First-principles data

crystal & symmetry & case & theory & remark & result & experiment \\
\hline
orthorhombic FeGaIr₂PdTi₂Zn & I2₁2₁2₁ & +2.4% strain along [100], no Poisson relaxation & HSE06 hybrid DFT & - & magnetization M 0.23 μB/atom & - \\
MnPtSe$_{4}$ & C2/m, No. 12 & - & rMGGAC & - & magnetization M 0.51 μB/atom & - \\
Ca$_{4}$Ti$_{3}$O$_{10}$ & I4/mmm, No. 139 & pressure: 20 GPa & r2SCAN meta-GGA & - & atomic volume 10.8 Å³ per atom & - \\
PdNb$_{2}$S$_{6}$ & C2/m, No. 12 & - & r2SCAN+rVV10 & - & electronic density of states near the Fermi level (within about 0.2 eV) 0.142 states/eV per atom & - \\
C$_{5}$H$_{12}$Cl$_{2}$N$_{4}$OZn & P$\bar{1}$, No. 2 & pressure: 1.5 GPa & r2SCAN+D3(BJ) & - & atomic volume 9.4 Å³ per atom & C5H12Cl2N4OZn (P-1) at ambient pressure: volume 11.14 Å³/atom (100 K, diffraction) \\
RuCu$_{5}$ & P4/mmm, No. 123 & - & r2SCAN meta-GGA & - & calculated density 9.768 g/cm^3; average distance from each atom to its closest neighbor 2.530 angstrom; lattice parameter a 2.539 angstrom; c-axis lattice parameter 11.04 angstrom; ⟨d$_{NN}$⟩ (Ru site, 12-fold coordination) 2.618 angstrom & - \\
Pb$_{2}$ScBiSn$_{2}$O$_{9}$ & Cmmm, No. 65 & lattice fixed to that of Ba$_{2}$ScBiSn$_{2}$O$_{9}$ & r2SCAN meta-GGA & - & average distance from each atom to its closest neighbor 2.165 angstrom; ⟨d$_{NN}$⟩ (Pb site, 12-fold coordination) 2.938 angstrom & - \\
PbGe$_{7}$SeTe$_{7}$ & Cm, No. 8 & - & HSE06 hybrid DFT & - & calculated energy band gap 0.72 eV & - \\
Pb2RuBiO6 & Fm-3m & - & DFT (PBEsol) & - & electronic density of states near the Fermi level (within about 0.2 eV) 0.232 states/eV per atom; spin polarization near E$_{F}$ 35.24 %; largest atomic spin magnetic moment 1.870 Bohr magnetons & - \\
Ba$_{2}$TiSnO$_{6}$ & P4/mmm, No. 123 & P4/mmm ordered phase, 67% dissimilar pairs & vdW-DF2 & doubtful: it includes the strain energy of another functional's geometry & relative energy E$_{rel}$ (reference: Fm$\bar{3}$m ordering) 10.63 meV per atom & - \\
Cu$_{4}$Cd$_{3}$SnBi$_{4}$ & P$\bar{4}$3m, No. 215 & - & PET-OMAD-S (machine-learned potential) & - & atomic volume 22.4 Å³ per atom & - \\
Sr$_{2}$HfSnSe$_{6}$ & P4mm, No. 99 & - & HSE06 hybrid DFT & doubtful: it includes the strain energy of another functional's geometry & ΔH$_{f}$ -1.19 eV/atom & - \\
C9H5N & P-1 & - & MGGAC & - & calculated E$_{g}$^dir 3.403 eV & - \\
CoPd$_{7}$ & Fm$\bar{3}$m, No. 225 & lattice fixed to that of CoFe$_{7}$ & TM & - & magnetization M 0.47 μB/atom & - \\
MgRuAl & Amm2, No. 38 & - & vdW-DF3-opt1 & - & atomic volume 14.8 Å³ per atom & - \\
Cr6Al2GaB6 & C2/m & +3% biaxial strain in the (100) plane & DFT-LDA & - & electronic density of states near the Fermi level (within about 0.4 eV) 0.624 states/eV per atom & - \\